## InGa4P2N2Sb [Cm], at 7.5 GPa
BLYP results
volume: 18.8 Å³/atom

## NbIrSi [F-43m], on the lattice of NbIrGe
r²SCAN results
Poisson's ratio (Hill average): 0.298
longitudinal speed of sound in a polycrystal: 5.591 km/s
transverse speed of sound in a polycrystal: 2.999 km/s
elastic Debye temperature: 381.3 K

## rock-salt InN [Fm-3m]
CHGNet 0.3.0 (machine-learned potential) results
longitudinal speed of sound in a polycrystal: 4.230 km/s
transverse speed of sound in a polycrystal: 2.063 km/s
elastic Debye temperature: 291.9 K
observed: InN (P63mc): Debye temperature = 660 K (298 K)

## NbHf2LuO8 [I-4m2]
BLYP results
calculated smallest direct gap: 2.533 eV

## WTa11 [Cmmm], +4.5% equibiaxial strain in (001)
BEEF-vdW results
density of states within about 0.4 eV of the Fermi level: 1.274 states/eV per atom

## CI3F [Pnma], at 4.5 GPa
r2SCAN+rVV10 results
remark: doubtful
mean electron effective mass: 1.19 m_e

## C26H20N2O4Se4 [C2/c]
HSE06+D3(BJ) results
calculated smallest direct gap: 1.709 eV

## Cs2KSnOF5 [I4mm], -2.4% uniaxial strain along [110], other dimensions held
vdW-DF-cx results
calculated smallest direct gap: 3.076 eV

## WV2HfO10 [P4], at 7.5 GPa
HSE06 results
calculated smallest direct gap: 2.551 eV
median energy of the optical transitions: 7.771 eV

## GdAu2Si2 [P4/nmm]
BEEF-vdW results
density of states within about 0.2 eV of the Fermi level: 0.564 states/eV per atom
spin polarisation near the Fermi level: -42.84 %
largest spin moment on one atom: 6.700 μB

## AuYOSe [Cmme]
TASK results
calculated smallest direct gap: 1.238 eV

## SnIrTe4 [P2/m]
r2SCAN+D3(BJ) results
formation energy: -0.27 eV/atom

## Sn4Pt3Ni5Zr4 [P-43m]
GGA-PBEsol results
lowest optical phonon at the zone centre (negative if imaginary): -60.86 cm⁻¹

## NbFeSb [P63mc], on the lattice of HfFeSb
PBEsol+DMFT results
largest lasting moment of a d shell in the paramagnet: 0.191 μB
largest instantaneous moment of a d shell: 1.776 μB

## face-centered cubic Mo
PBEsol+SOC results
volume: 15.6 Å³/atom
observed: Mo (Im-3m): volume = 15.59 Å³/atom (diffraction)

## Au2Mo3V [P1], at the lattice parameters of Nb3VAu2
GGA-PBEsol results
density of states within about 0.2 eV of the Fermi level: 0.815 states/eV per atom